1. RbK3Na2As2 (#156), under uniaxial strain of -1% in the [11-20] direction: N12-SX atomic volume 32.4 Å³ per atom
2. ordered BBr0.5I2.5 (#6), at p = 2 GPa: PBEsol+D3(BJ) atomic volume 28.9 Å³ per atom
3. CrPd2Ni3P3 (#38): rMS-RPBEl atomic volume 12.1 Å³ per atom
4. BaInGe (C2/m): DFT-PBEsol atomic volume 28.4 Å³ per atom
5. W2MoGeC4 (P3m1), +0.5% biaxial strain in the (11-20) plane: HSE03 atomic volume 12.5 Å³ per atom
6. Zn2Sn2AsBiSb2 (#5): optPBE-vdW atomic volume 32.2 Å³ per atom
7. Sc2MoAl2Ga (#12): PET-OMAD-S (machine-learned potential) atomic volume 17.5 Å³ per atom
8. CsVI3 (#194): MACE-MPA-0 (machine-learned potential) (remark: not the ground state) atomic volume 41.2 Å³ per atom [observed: volume 38.72 Å³/atom (diffraction)]
9. Ti2SSe3 (Pm), +3% uniaxial strain along [100]: HSE06+D3(BJ) atomic volume 20.2 Å³ per atom
10. HfRuFeAl (#216): optB86b-vdW atomic volume 14.4 Å³ per atom
11. PdB (I4/mmm): DFT-PBEsol atomic volume 13.2 Å³ per atom
12. Li2CuVS3Se (#8): DFT-PBEsol atomic volume 23.5 Å³ per atom
13. Ta5Fe (#123), -2.4% (100) biaxial strain: EAM (force field) atomic volume 16.4 Å³ per atom
14. SrZn3Al (#107): r2SCAN+rVV10 atomic volume 20.2 Å³ per atom
15. Y3RhAl3Ge2 (#189): PET-OMat-S (machine-learned potential) atomic volume 19.9 Å³ per atom
16. Mn2RuAl3 (P4/mmm): r2SCAN+rVV10 atomic volume 13.5 Å³ per atom
17. Cu2HgGeS2Te2 (#42): DFT-PBEsol atomic volume 23.5 Å³ per atom
18. RbLiCdO2 (C2/m), +3% biaxial strain in the (001) plane: DFT-PBEsol atomic volume 16.6 Å³ per atom
19. Ag2AuIn (#123): SCAN+rVV10 atomic volume 17.8 Å³ per atom
20. PbTiO3 (R3c): vdW-DF-C09 atomic volume 12.3 Å³ per atom [observed: PbTiO3 (P4mm): volume 12.67 Å³/atom (158 K, diffraction)]
21. Zn2SnSe4 (#82), at p = 3 GPa: DFT-r2SCAN atomic volume 24.0 Å³ per atom
22. AlB4N5 (#82), at p = 4 GPa: PET-OMAD-S (machine-learned potential) atomic volume 6.6 Å³ per atom
23. SrMgTi2SnO8 (#8): DFT-HSE06 atomic volume 12.6 Å³ per atom
24. calcium nitride hydride (#166): PET-OMAD-S (machine-learned potential) atomic volume 15.6 Å³ per atom [observed: Ca2NH (Fd-3m): volume 16.28 Å³/atom (293 K, diffraction)]